First-principles data

Crystal & Symmetry & Case & Theory & Remark & Result & measured \\
\hline
Ga$_4$AlIn$_3$N$_8$ & R$\bar{3}$m & - & PET-OMat-S+D3(BJ) (machine-learned potential) & - & ΔE$_f$ -0.1 eV atom⁻¹ & - \\
LaB4C2 & Amm2 & - & PBE+D3(BJ) & - & DOS near E$_F$ (about ±0.4 eV) 0.198 states/eV per atom & - \\
TiCoSi(10$\bar{1}$0) surface & P$\bar{6}$2m & film thickness 10.3 Å & DFT (PBEsol) & - & WF 4.0 eV & - \\
Fe$_2$S$_3$(0001) surface & R$\bar{3}$c & film thickness 6.9 Å & DFT (PBE) & doubtful & specific surface energy 1.2 J m-2 & - \\
Sn$_2$GeSi(11$\bar{2}$0) surface & P3m1 & 4.3 Å film with H-terminated surfaces & DFT-LDA & doubtful: it includes the strain energy of another functional's geometry & surface energy referenced to the bulk and molecular H$_2$ 0.081 J m-2 & - \\
Fe$_4$Pt$_5$Ni$_7$ & Cmm2 & Ir$_{\mathrm{Pt}}$ center (site 4 of 4), dopant: Ir, 10% & vdW-DF-cx & - & DOS near E$_F$ (about ±0.4 eV) 0.955 states/eV per atom; electron spin polarization in an energy window around E$_F$ -42.20 %; total magnetization of the cell 37.84 Bohr magnetons; largest on-site spin moment 3.068 Bohr magnetons & - \\
HfZrTiN$_3$ & P3m1 & Ti$_{\mathrm{Zr}}^{0}$ center, 24-atom simulation cell, +1.5% equibiaxial strain parallel to (0001) & DFT (PBEsol) & - & DOS near E$_F$ (about ±0.4 eV) 0.361 states/eV per atom & - \\
YAl$_2$InN$_4$ & Cmmm & - & DFT (PBE) & - & conduction-band effective mass 0.15 m0 & - \\
Mo$_4$S$_3$Te$_5$ & Pm & - & rev-vdW-DF2 & - & atomic volume 23 Å^3/atom & - \\
Hf2InC MAX phase & P63/mmc & neutral Hf-on-In antisite, 32-atom cell, from the pure elements & BLYP & doubtful: it includes the strain energy of another functional's geometry & energy of formation 1.3 eV & - \\
Ga₃SSeTe & - & nanosheet & rSCAN & - & electron affinity (EA) 3.9 eV & - \\
MgZnO$_2$ & P3m1 & In$_{\mathrm{Zn}}$ center (site 1 of 2), 1 in every 8 substituted & RPBE & doubtful: it includes the strain energy of another functional's geometry & substitutional energy 1.3 eV & - \\
ZrSn$_2$GeO$_8$ & I$\bar{4}$ & - & revPBE & - & atomic volume 12 Å^3/atom & - \\
zabuyelite (Li$_2$CO$_3$) & C2/c & (001) surface plane, film thickness 11.5 Å & DFT (PBEsol) & doubtful: it includes the strain energy of another functional's geometry & specific surface energy 0.3 J m-2 & - \\
ScIn$_2$N$_3$ & Cmc2$_1$ & - & r2SCAN meta-GGA & - & atomic volume 15 Å^3/atom & - \\
Zr$_2$GeSiO$_8$ & I$\bar{4}$ & - & SevenNet-l3i5 (machine-learned potential) & - & bulk modulus 215 GPa & - \\
MoSeTe & P63mc & sheet, 1 layer & PBE+D3(BJ) & - & cleavage energy 0.6 J m-2 & - \\
Ru$_2$Al$_3$(001) surface & I4/mmm & film thickness 14.3 Å & optB86b-vdW & - & WF 3.4 eV & - \\
PbSiGe$_2$(11$\bar{2}$0) surface & P3m1 & film thickness 4.1 Å & DFT (PBEsol) & - & specific surface energy 0.6 J m-2 & - \\
Li$_2$Mg$_2$AsP & P$\bar{4}$m2 & - & HSE06@PBE & - & calculated band-gap energy 1.9 eV & - \\
MnCuZn2 & P4/mmm & (110) surface, 7.7 Å film & DFT (PBE) & - & specific surface energy 1.4 J m-2 & - \\
HfZrSnSe$_6$ & P312 & - & PBE+D3(BJ) & - & ΔE$_f$ -1.0 eV atom⁻¹ & - \\
clinopyroxene MgGeO$_3$ & - & - & rigid-ion Morse (force field) & - & atomic volume 12 Å^3/atom & volume 10.88 Å³/atom (293 K, diffraction) \\
MoGeSi & I4mm & (110) surface, 11.6 Å film & revPBE & doubtful: it includes the strain energy of another functional's geometry & specific surface energy 1.8 J m-2 & - \\
KO$_4$Cl(001) surface & Pnma & film thickness 10.9 Å & DFT (PBE) & - & ionisation energy 7.2 eV & - \\
ZrTi$_2$GeO$_8$ & Pm & - & r2SCAN meta-GGA & - & lattice parameter along the a axis 5.993 Å; b-axis length 3.782 Å; cell length c 9.088 Å & - \\
ScGe$_2$SbS$_5$ & P3m1 & freestanding sheet, number of layers: 1 & DFT-LDA & doubtful & ionisation energy 6.6 eV & - \\
Be$_2$CdZnTeSe$_3$ & Cm & - & DFT (PBEsol) & - & atomic volume 22 Å^3/atom & - \\
GeSi$_3$O$_8$ & C2 & B$_{\mathrm{Si}}$ center (site 2 of 2), 1 in every 6 substituted & DFT (PBE) & - & total magnetization of the cell 1 Bohr magnetons; largest on-site spin moment 0.223 Bohr magnetons & - \\
BeZnS$_2$ & P3m1 & Be$_{\mathrm{Zn}}^{0}$ center, 36-atom supercell at -3% equibiaxial strain parallel to (0001), pure elements as reservoirs & DFT (PBEsol) & doubtful: it includes the strain energy of another functional's geometry & energy of formation -0.7 eV & - \\
PbSiGeC & I2$_1$2$_1$2$_1$ & - & DFT (PBEsol) & - & ρ$_{calc}$ 7.045 g/cc; mean nearest-neighbor separation 2.153 Å; lattice parameter along the a axis 5.152 Å; b-axis length 5.499 Å; cell length c 10.65 Å; avg. distance from Ge to its 4 NNs 2.546 Å & - \\
CdZnSSe & Cm & Tl substituting for Cd (next to 4 Se), under +1.5% of biaxial strain in the (11-20) plane (on the ordered crystal's own axes), 12.5% Tl & DFT (PBEsol) & doubtful: the moment doesn't fit the electron count, so bands are partly filled on this k-mesh & calculated largest energy gap near the Fermi level 0.247 eV; calculated highest occupied to lowest unoccupied eigenvalue gap 0.000 eV & Cd0.5Zn0.5S0.5Se0.5 (wurtzite, P63mc): band gap 2.43 eV (film, 300 K, optical transmission) \\